In3GaS6 (space group R3), +3% biaxial strain in the (0001) plane by MACE-MPA-0 (machine-learned potential) → cell volume per atom 22.4 Å^3/atom
MoCrCN (space group #187), at p = 8 GPa by PBEsol → cell volume per atom 8.8 Å^3/atom
GeZnO2 (space group #166) by SevenNet-l3i5 (machine-learned potential) → cell volume per atom 11.8 Å^3/atom
ZnSn5O6 (space group #6) by PBE+D3(BJ) → cell volume per atom 17.5 Å^3/atom
Cd2Zn2S3Se (space group P3m1) by Stillinger-Weber (force field) → cell volume per atom 23.1 Å^3/atom
CdAlInTe4 (space group I-4), at 3 GPa by PBEsol → cell volume per atom 30.3 Å^3/atom
Mg2SSe (space group R-3m) by LDA → cell volume per atom 18.2 Å^3/atom
SnTiO4 (space group #30) by PBE → cell volume per atom 11.5 Å^3/atom
NaLiCu2S2 (space group Immm) by r²SCAN → cell volume per atom 22.6 Å^3/atom
Co2CrTiSb2 (space group #160), [11-20] axis strained uniaxially by +1.5% by PBEsol → cell volume per atom 16.2 Å^3/atom
Na4GeO3 (space group Cc) by PBEsol → cell volume per atom 15.4 Å^3/atom
SnZrMn2O6 (space group #146) by MACE-MPA-0 (machine-learned potential) → cell volume per atom 12.8 Å^3/atom
Ni2Pd3PtFe2 (space group #25) by EAM (force field) → cell volume per atom 13.1 Å^3/atom
WRu (space group P4/mmm) by WC → cell volume per atom 14.6 Å^3/atom
alpha-SnO by LDA → cell volume per atom 16.3 Å^3/atom [measured: volume 17.46 Å³/atom (diffraction)]
14H-SiC, [11-20] axis strained uniaxially by +0.8% by PBEsol → cell volume per atom 10.4 Å^3/atom [measured: unstrained SiC (P3m1): volume 10.35 Å³/atom (diffraction)]
Mo2CrTaN4 (space group #187), [11-20] axis strained uniaxially by -0.75% by PBEsol → cell volume per atom 9.5 Å^3/atom
Cu3PAs (space group #187) by PBE+D3 → cell volume per atom 17.3 Å^3/atom
SnCuNi2 (space group #123), ordered P4/mmm structure with 33% unlike-atom pairs by PET-OMat-S (machine-learned potential) → cell volume per atom 13.5 Å^3/atom [measured: SnCuNi2 (Fm-3m): volume 13.05 Å³/atom (diffraction)]
NiBr2 (space group R-3m) by LDA → cell volume per atom 20.3 Å^3/atom [measured: volume 24.21 Å³/atom (diffraction)]
Nb3TiHf2N6 (space group #156), [11-20] axis strained uniaxially by +3% by LDA → cell volume per atom 10.5 Å^3/atom
Ni (space group Fm-3m) by optB88-vdW → cell volume per atom 10.8 Å^3/atom [measured: volume 10.94 Å³/atom (293 K, diffraction)]
A7 Sb, [0001] axis strained uniaxially by -2.4% by PBEsol → cell volume per atom 29.5 Å^3/atom [measured: unstrained Sb (R-3m): volume 29.99 Å³/atom (78 K, diffraction)]
Ti3SrBa2O9 (space group #99) by PBEsol → cell volume per atom 12.5 Å^3/atom
lonsdaleite-type Sn by vdW-DF-cx → cell volume per atom 35.8 Å^3/atom [measured: Sn (I41/amd): volume 27.06 Å³/atom (298 K, diffraction)]
GaAl2 (space group I4/mmm), at 4 GPa by r²SCAN → cell volume per atom 15.5 Å^3/atom
HgAgN (space group #187) by revPBE+D3(BJ)+SOC → cell volume per atom 18.8 Å^3/atom
delta-TaN (space group Fm-3m) by LDA → cell volume per atom 10.3 Å^3/atom [measured: TaN (P6/mmm): volume 11.31 Å³/atom (diffraction)]
Sc3InZn2O8 (space group #166) by MACE-MPA-0 (machine-learned potential) → cell volume per atom 12.5 Å^3/atom
Hf2N2S (space group #194), under biaxial strain of -3% in the (0001) plane by PBEsol → cell volume per atom 13.3 Å^3/atom
Fe2BaS3 (space group #63) by LDA → cell volume per atom 18.2 Å^3/atom
Al2GaP2As (space group P3m1) by PBEsol → cell volume per atom 21.1 Å^3/atom